DFT results

Bi3N2O10 (P2) by optB86b-vdW => average volume per atom 13.0 Å³ per atom
Mo4S10Se7Te3Ti3Zr3 (P3) by DFT-r2SCAN => crystal density 4.74 g/cm^3, E_compound − E_competing phases 20 meV atom⁻¹, atomization energy per atom 4.78 eV per atom, electronic DOS g(EF) 0.10 per eV per atom
AgCsS3Zr (P21/m) by an optimally tuned hybrid (PBE-based, with a spin-orbit correction) => calculated energy difference ΔEg between the smallest direct and fundamental band gaps using the optimally tuned (OT) hybrid 0.12 eV
FHInN (P21), (100) facet by r²SCAN+rVV10 => semilocal ionization energy 6.95 eV, EA (semi-local DFT) 4.95 eV
Co2O7V2 (P21/c) by DFT-r2SCAN => OER overpotential 0.34 V, ΔG(OH* → O*) 1.57 eV, ΔG(*OH) 1.47 eV, absolute deviation of the OH* → O* reaction free energy from 1.6 eV 0.03 eV
Cu2HgAl2Te5 (C222), (100) surface by r²SCAN+rVV10 => surface energy 0.34 J m⁻²
SiTaZr2 (P42/n), (001) facet by DFT-r2SCAN => surface energy 1.95 J m⁻²
As2SbSi3 (C2/m) by DFT-HSE06 => calculated bandgap energy 1.41 eV
Co7Zn2 (C2/m) by DFT-r2SCAN => magnetic moment per atom 1.37 μB per atom
AlGa2InO6 (P21/m) by DFT-r2SCAN => bulk elastic modulus 171 GPa
GaSeI (R3m), (0001) surface by r²SCAN+D4 => surface energy 0.12 J m⁻²
Co3O24V8 (P-1) by r²SCAN+U => magnetic moment per atom 0.00 μB per atom
BaGaN3TaTh (Cmcm) by DFT-r2SCAN => enthalpy of formation -1.39 eV per atom
As5Ho3O12 (R3), (21-31) facet by DFT-r2SCAN => surface energy 0.80 J m⁻²
BiInO6Te (P-31c) by DFT-r2SCAN (remark: no self-trapped carrier was found) => EST(h⁺) 0.00 eV
Ca12O25Te4 (P1) by DFT-HSE06 => calculated smallest direct gap 4.66 eV, bandgap calculated with spin–orbit coupling (SOC) 4.61 eV
Cr6LaLu3O24 (P-1), interstitial Ag atom by DFT-r2SCAN (remark: may include the filling of a band) => Ag binding energy (one added atom) 0.03 eV
Ba2Mg(BO3)2 (R-3m) by r²SCAN+rVV10 => average volume per atom 12.3 Å³ per atom [experimental value: volume = 12.38 Å³/atom (diffraction)]
BaSrAu4O8 (I-4) by DFT-HSE06 => calculated bandgap energy 3.14 eV
AlInN2 (Pna21) by the study of doping limits (r²SCAN+rVV10, against HSE06's band edges) => p-type doping limit relative to the valence band maximum 0.21 eV, n-type Fermi-level pinning position below the conduction band edge -1.34 eV, larger of the n-type and p-type doping limits 0.21 eV
AsLi2O6Sb (R3) by r²SCAN+rVV10 => average volume per atom 10.2 Å³ per atom
CuO3Ta (R-3c), (10-10) facet by DFT-r2SCAN => VBM depth below vacuum 4.84 eV
Al6Ca4S13 (I-43m) by DFT-r2SCAN => average volume per atom 28.1 Å³ per atom
Al2V2O7 (C2/c) by DFT-HSE06 => average volume per atom 11.4 Å³ per atom
FeGa (P4/mmm) by DFT-r2SCAN => enthalpy of formation -0.10 eV per atom
BaTeS3 (P21/m) by r²SCAN+rVV10 => average volume per atom 28.6 Å³ per atom
CuPSe2 (P21/c) by r²SCAN+rVV10 => calculated smallest direct bandgap minus fundamental bandgap of an isolated layer 0.21 eV, isolated-layer ionization energy IE (work function if metallic) 5.42 eV, vacuum level offset ΔE_vac between the two sides of an isolated layer 0.00 eV, calculated ΔEg (free-standing 1L − bulk) 1.02 eV, isolated-layer net areal moment density m/A 0 μB per nm²
Li3Mg2NbO6 (Fddd) by DFT-r2SCAN => enthalpy of formation -2.75 eV per atom
F8Y2Zn (C2) by DFT-r2SCAN => magnetic moment per atom 0.00 μB per atom
Al3Ta5Ti4W4 (Fm-3m), (100) facet by DFT-PBEsol => surface energy 2.47 J m⁻²
CsKO4PbTi (R3) by DFT-r2SCAN => average volume per atom 22.1 Å³ per atom
Ca4H8N2 (Cm) by DFT-r2SCAN => electronic part of the relative permittivity at the r²SCAN level 3.72